DFT results

Task: estimate the r2SCAN result for MgS3Y2 (No. 164).
Answer: wavenumber of the lowest-lying optical phonon at the Brillouin zone centre (negative if imaginary) 122.3 cm^-1

Q: What does PBE0 give for TeZn (No. 62)?
A: The calculated minimum direct band gap is 3.043 eV.
Measurements on TeZn (F-43m) find a band gap of 2.26 eV.

Task: estimate the r2SCAN result for HfTi2PdNi3P4 (Pm).
Answer: d_avg (P site to first-shell neighbours) 2.440 Å

Q: What does SevenNet-0 (machine-learned potential) give for NpS (Fm-3m) (+1.6% biaxial strain in the (001) plane)?
A: The wavenumber of the lowest-lying optical phonon at the Brillouin zone centre (negative if imaginary) is 189.7 cm^-1.

Task: estimate the LDA result for PSb2Te4 (No. 166).
Answer: wavenumber of the lowest-lying optical phonon at the Brillouin zone centre (negative if imaginary) 46.29 cm^-1

Q: What does HSE06 give for AlIn2PdRh2Zr3 (No. 38) (+2% biaxial strain parallel to (001))?
A: The mean atomic volume is 19 A^3/atom.

Task: estimate the HSE06 result for NiTa2O6 (Cmmm) (remark: not the ground state; doubtful: it includes the strain energy of another functional's geometry).
Answer: ΔEf -2.6 eV per atom

Task: estimate the PBEsol result for C4SiTa2Ti (No. 156).
Answer: wavenumber of the lowest-lying optical phonon at the Brillouin zone centre (negative if imaginary) 68.08 cm^-1

Task: estimate the PBEsol result for As6B4GaIn (No. 8) (-2% strain applied along the [001] axis).
Answer: ΔE vs. the undeformed cell 4.211 meV per atom and uniaxial stress (tension positive) -3.915 GPa

Q: What does MGGAC give for Bi2Se2Te (No. 160)?
A: The calculated minimum direct band gap is 1.024 eV.
In experiments on Bi2Se2Te (alloy, R-3m), the band gap is 0.25 eV (ARPES at 10-80 K).

Q: What does MVS give for C3Ge3Pb2 (No. 187)?
A: The calculated bandgap energy is 0.0 eV.

Task: estimate the HSE06 result for AlGa2InSb4 (No. 82).
Answer: calculated bandgap energy 1.0 eV

Task: estimate the SCAN+rVV10 result for B12Hf (No. 225).
Answer: power reflection coefficient at 589 nm 27.35 %, n(589 nm) 1.288, k (589 nm) 1.363, n(193 nm) 2.212 and k (193 nm) 1.614

Task: estimate the r2SCAN result for Ca2LaIr (Cmcm).
Answer: calculated bandgap energy 0.0 eV

Task: estimate the HSEsol result for Ga2N3P3Sb4 (No. 156) (constrained to the Ga2Al4N3P3 lattice).
Answer: calculated bandgap energy 0.0 eV

Q: What does PET-OMAD-S (machine-learned potential) give for Al5RhTa (No. 123)?
A: The compression modulus is 128 GPa.